DFT results

Compound  Space group  Case  Method  Result  experimental value
Pb₂SnTiO₆  P4/mmm  external pressure of 12 GPa  PBEsol  lattice constant a 5.536 Å; lattice constant c 3.933 Å; density 9.325 g/cm³; mean distance to the nearest neighbour 2.097 Å; shortest distance from Sn to its first shell of neighbours 1.967 Å; longest distance from Sn to its first shell of neighbours 2.007 Å  -
RuCoPd₂Si₈  P4mm  (001) biaxial strain, ε = +1.5%  PBEsol  lattice constant a 3.905 Å; lattice constant c 11.61 Å; density 5.607 g/cm³; mean distance to the nearest neighbour 2.393 Å; shortest distance from Si to its first shell of neighbours 2.298 Å; longest distance from Si to its first shell of neighbours 2.887 Å  -
Mo₂Re₂SSe₇  P3m1  external pressure of 4 GPa  r²SCAN+D3(BJ)  lattice constant a 3.232 Å; lattice constant c 24.67 Å; density 8.551 g/cm³; mean distance to the nearest neighbour 2.487 Å; shortest distance from Re to its first shell of neighbours 2.491 Å; longest distance from Re to its first shell of neighbours 2.518 Å  -
Zn₅Se₂Te₃  R3m  -  PBE  lattice constant a 4.252 Å; lattice constant c 51.96 Å; density 5.313 g/cm³; mean distance to the nearest neighbour 2.569 Å; shortest distance from Te to its first shell of neighbours 2.635 Å; longest distance from Te to its first shell of neighbours 2.674 Å  -
rhombohedral bismuth  -  -  PBE  lattice constant a 4.591 Å; lattice constant c 12.10 Å; density 9.431 g/cm³; mean distance to the nearest neighbour 3.111 Å  a = 4.55, c = 11.862 Å (rhombohedral), density 9.747 g/cm³ (at STP)
ScZnAlC₂  P4̄m2  external pressure of 6 GPa  PBEsol  lattice constant a 3.599 Å; lattice constant c 4.864 Å; density 4.253 g/cm³; mean distance to the nearest neighbour 2.171 Å; shortest distance from Zn to its first shell of neighbours 2.170 Å; longest distance from Zn to its first shell of neighbours 2.545 Å  -
Au₃In  Pmmn  under uniaxial strain of +1.6% in the [100] direction  PBEsol  lattice constant a 4.782 Å; lattice constant b 5.841 Å; lattice constant c 5.132 Å; density 16.35 g/cm³; mean distance to the nearest neighbour 2.912 Å; shortest distance from In to its first shell of neighbours 2.921 Å  Au3In (Pmmn): a = 4.746, b = 5.864, c = 5.168 Å (X-ray diffraction, on the paper's own axes)
ZrMoIr2Si2  Pmc21  -  r2SCAN  lattice constant a 3.854 Å; lattice constant b 7.276 Å; lattice constant c 6.442 Å; density 11.54 g/cm³; mean distance to the nearest neighbour 2.485 Å; shortest distance from Zr to its first shell of neighbours 2.733 Å  -
8H-zinc sulfide  -  relaxed from P63mc polymorph 1  PBE  lattice constant a 3.849 Å; lattice constant c 25.17 Å; density 4.008 g/cm³; mean distance to the nearest neighbour 2.357 Å; shortest distance from Zn to another atom 2.357 Å  a = 3.82, c = 24.96 Å (8H); ZnS (phase not stated): density 4.1 g/cm³ (Ag-activated, small amount)
FeCoB  Ima2  -  PBEsol  lattice constant a 4.149 Å; lattice constant b 4.975 Å; lattice constant c 4.968 Å; density 8.134 g/cm³; mean distance to the nearest neighbour 2.104 Å; shortest distance from Fe to its first shell of neighbours 2.128 Å  -
RbK₂Fe₂F₇  I4/mmm  -  PBE+U  lattice constant a 4.269 Å; lattice constant c 21.32 Å  -
stannite-type Cu₂HgGeS₄  -  -  r2SCAN  lattice constant a 5.507 Å; lattice constant c 10.49 Å; density 5.516 g/cm³; mean distance to the nearest neighbour 2.304 Å; shortest distance from Hg to its first shell of neighbours 2.567 Å; longest distance from Hg to its first shell of neighbours 2.567 Å  a = 5.487, c = 10.542 Å (diffraction), density 5.5339 g/cm³ (low-temperature tetragonal, calculated from X-ray cell)
SnGe₅S₃Se₃  -  2D sheet  PBEsol  lattice constant a 5.636 Å; lattice constant b 8.803 Å; mean distance to the nearest neighbour 2.464 Å; height between the outermost atoms 2.745 Å  -
MgSnO₂  Imma  external pressure of 2 GPa  PBE+D3(BJ)  lattice constant a 5.502 Å; lattice constant b 5.556 Å; lattice constant c 8.122 Å; density 4.682 g/cm³; mean distance to the nearest neighbour 2.050 Å; shortest distance from Mg to its first shell of neighbours 1.997 Å  -
InAlS₃  R3c  -  PBEsol  lattice constant a 6.297 Å; lattice constant c 16.81 Å; density 4.106 g/cm³; mean distance to the nearest neighbour 2.421 Å; shortest distance from S to its first shell of neighbours 2.395 Å; longest distance from S to its first shell of neighbours 2.683 Å  -
Ga2PAs  P3m1  -  LDA  lattice constant a 3.876 Å; lattice constant c 19.20 Å; density 4.892 g/cm³; mean distance to the nearest neighbour 2.370 Å; shortest distance from Ga to its first shell of neighbours 2.344 Å; longest distance from Ga to its first shell of neighbours 2.435 Å  -